GaWO3(OH)3 (P63) was studied in r2SCAN+rVV10, where its shear modulus μ equals 20 GPa and its Young's modulus equals 54 GPa.
NiSeS (Imma) was studied in r²SCAN, where its shear modulus μ equals 25 GPa and its Young's modulus equals 66 GPa.
Within r2SCAN+rVV10, Mg₂WMo₅S₈ (No. 1) is found to have a shear modulus μ of 52 GPa and a Young's modulus of 133 GPa.
ScTi₅N₃ (No. 12) was studied in r²SCAN, where its shear modulus μ equals 114 GPa and its Young's modulus equals 283 GPa.
KHf₃N₄ (No. 166) was studied in r2SCAN+rVV10, where its shear modulus μ equals 102 GPa and its Young's modulus equals 254 GPa.
Within PBEsol, Ti₄SiB₇ (No. 47) is found to have a shear modulus μ of 232 GPa and a Young's modulus of 527 GPa.
Within PBEsol, C15 ZrFe2 (Fd-3m) is found to have a shear modulus μ of 74 GPa and a Young's modulus of 195 GPa. Measurements on it find a shear modulus of 75.6 GPa (C15 Laves, polycrystal, corrected for porosity, ultrasonic pulse-echo) and a Young's modulus of 186 GPa (polycrystal, sound velocities).
RbPd2As2 (C2/m) was studied in r²SCAN, where its shear modulus μ equals 13 GPa and its Young's modulus equals 35 GPa.
ScInP₂ (No. 156) was studied in r2SCAN+rVV10, where its shear modulus μ equals 31 GPa and its Young's modulus equals 82 GPa.
K₃Rh₉In₃Sn₈ (No. 166) was studied in r2SCAN+rVV10, where its shear modulus μ equals 23 GPa and its Young's modulus equals 60 GPa.
Within r²SCAN, YPt₃Be₂ (No. 191) is found to have a shear modulus μ of 103 GPa and a Young's modulus of 259 GPa.
Within r²SCAN, YMg3N3 (P63/mmc) is found to have a shear modulus μ of 95 GPa and a Young's modulus of 230 GPa.
Within r2SCAN+rVV10, Y₈C₃N (No. 166) is found to have a shear modulus μ of 33 GPa and a Young's modulus of 85 GPa.
Within r²SCAN, Ni3Nb7O20 (P-1) is found to have a shear modulus μ of 81 GPa and a Young's modulus of 211 GPa.
Na2BiNbO6 (R3) was studied in r²SCAN, where its shear modulus μ equals 70 GPa and its Young's modulus equals 179 GPa.
TiO(SO4) (C2/c) was studied in r²SCAN, where its shear modulus μ equals 48 GPa and its Young's modulus equals 117 GPa.